Simulation summary

We ran GLLB-SC on monoclinic Al8Se5S3 (Pm, No. 6) (+1.6% (001) biaxial strain) (remark: doubtful) and found that its electron effective mass is 0.50 electron masses.
When hexagonal InTe (P-6m2, No. 187) is calculated with PBE+D3(BJ) (remark: doubtful: the gap is so narrow that the bands may be inverted), the hole mass (harmonic mean over directions) is 0.073 m_e. Experiment gives InTe (tetragonal, I4/mcm) a hole mass of 0.26 m_e.
We ran LDA on CsCl-type TiRu (+1% strain applied along the [001] axis) and found that its theoretical band gap is 0.0 eV. In the lab, unstrained TiRu (B2, Pm-3m) shows a band gap of 0 eV (a metal, no gap).
We ran PET-OMat-S (machine-learned potential) on PdNi3Sn2Si2 (Pm) and found that its formation energy is -0.4 eV per atom.
When VNbO4 (Cmmm) (+1% uniaxial strain along [010]) is calculated with PET-OMat-S (machine-learned potential), the energy relative to the unstrained cell is 0.849 meV/atom and the uniaxial stress, positive in tension is 2.353 GPa.
We ran LDA on orthorhombic SiS2 (Ibam) (remark: doubtful: it includes the strain energy of another functional's geometry) and found that its formation energy is -0.7 eV per atom. When SiS2 (Ibam) is measured, the formation enthalpy is -250.6 kJ/mol (298 K).
When 2H-SiC (P6_3mc, No. 186) (+1.5% shear, axes [1-100] and [0001]) is calculated with GFN1-xTB (tight binding), the electron effective mass is 0.55 electron masses. Experiment gives unstrained SiC (phase not stated) an electron mass of 0.6 m_e.
We ran PBE0 on monoclinic ZrTiO4 (P2_1/m, No. 11) and found that its theoretical band gap is 5.2 eV. Experimentally, ZrTiO4 (alloy, Pbcn) has a band gap of 3.65 eV (diffuse reflectance at room temperature).
When tetragonal LaBiScAlO6 (P4/n, No. 85) is calculated with r2SCAN (remark: doubtful: it includes the strain energy of another functional's geometry), the formation energy is -3.1 eV per atom.
We ran PBE on orthorhombic W3Mo3B2P2 (Amm2, No. 38) (+2% (001) biaxial strain) and found that its volume is 13 Å³ per atom.
When TaNbV2N4 (Pm) (-0.75% uniaxial strain along [100]) is calculated with PET-OMat-S (machine-learned potential), the volume is 10 Å³ per atom.
When trigonal InGa7Te8 (P3m1, No. 156) is calculated with PBE+D3(BJ), the density is 5.536 g/cm³, the mean distance to the nearest neighbour is 2.596 Å, the lattice constant a is 4.108 Å, the lattice constant c is 33.33 Å and the mean distance from the Te site to its 3 nearest neighbours is 2.703 Å.
We ran MACE-MPA-0 (machine-learned potential) on cubic Li3Ag (Fm-3m, No. 225) (+2.4% (001) biaxial strain) (remark: without LO-TO splitting) and found that its highest zone-center phonon is 336 cm⁻¹.
We ran PBE on Ru3Co2Ga5 (R-3m) (+3% biaxial strain in the (0001) plane) and found that its lattice constant a is 4.325 Å, its lattice constant c is 25.35 Å, its density is 9.338 g/cm³, its mean distance to the nearest neighbour is 2.486 Å, its shortest distance from Co to its first shell of neighbours is 2.445 Å and its longest distance from Co to its first shell of neighbours is 3.001 Å.
When tetragonal Sr2GaNbO6 (P4/mmm, No. 123) is calculated with PBEsol, the formation energy is -2.8 eV per atom.
We ran PBE+U on hexagonal Ba4Ni3F14 (P-62m, No. 189) and found that its magnetic moment is 0.1 μB per atom.
We ran SevenNet-l3i5 (machine-learned potential) on Ca5OTe4 (I4/mmm) and found that its bulk modulus is 34 GPa.
We ran LDA on orthorhombic CoAl2 (Cmmm, No. 65) and found that its density is 5.108 g/cm³, its mean distance to the nearest neighbour is 2.450 Å, its lattice constant a is 4.113 Å, its lattice constant b is 12.21 Å, its lattice constant c is 2.923 Å and its mean distance from the Co site to its 12 nearest neighbours is 2.617 Å.
When orthorhombic Co3Pd (Imm2, No. 44) (without spin polarization) is calculated with PBEsol, the volume is 11 Å³ per atom.
When orthorhombic Mo3SnS8 (Pmm2, No. 25) is calculated with rev-vdW-DF2, the density of states within about 0.4 eV of the Fermi level is 0.222 states/eV per atom.
When rhombohedral SbBPAs (R3m, No. 160) is calculated with PBEsol, the volume is 18 Å³ per atom.
We ran MACE-MPA-0 (machine-learned potential) on trigonal Sn3C2Ge (P3m1, No. 156) and found that its lowest optical phonon at the zone centre (negative if imaginary) is 45.69 cm⁻¹.
We ran r2SCAN on cubic Co3Te4 (Fd-3m, No. 227) (+3% (001) biaxial strain) and found that its density of states within about 0.4 eV of the Fermi level is 0.608 states/eV per atom, its spin polarisation near the Fermi level is -32.38 % and its largest spin moment on one atom is 1.546 μB.
When monoclinic Ni3Fe (C2/m, No. 12) (-0.5% (001) biaxial strain) is calculated with EAM (force field), the energy relative to the unstrained cell is 0.369 meV/atom and the mean in-plane stress, positive in tension is -1.122 GPa.
When monoclinic AuAg3Sn4 (C2/m, No. 12) is calculated with r2SCAN (remark: doubtful: it includes the strain energy of another functional's geometry), the formation energy is 0.0 eV per atom.
We ran PBEsol on tetragonal BaCaTi2O6 (P4/mmm, No. 123) and found that its volume is 12 Å³ per atom.
We ran PBE on Rb7CrP4 (Pmn21) and found that its magnetic moment is 0.1 μB per atom.
When cubic BN (Fm-3m, No. 225) is calculated with PBEsol, the bulk modulus is 401 GPa. When BN (zinc blende, F-43m) is measured, the bulk modulus is 395 GPa (single crystal, 295 K, x-ray diffraction in diamond anvil cell).
When trigonal GaBPAs (P3m1, No. 156) is calculated with PBEsol, the lowest optical phonon at the zone centre (negative if imaginary) is 96.22 cm⁻¹.
We ran GLLB-SC on monoclinic MgZnO2 (Pm, No. 6) and found that its electron effective mass is 0.34 electron masses.
When tetragonal HfZrGeSiO8 (I-4, No. 82) is calculated with LDA, the electron effective mass is 1.54 electron masses.
We ran PET-OMAD-S (machine-learned potential) on GaSc4N5 (R-3m) and found that its bulk modulus is 193 GPa.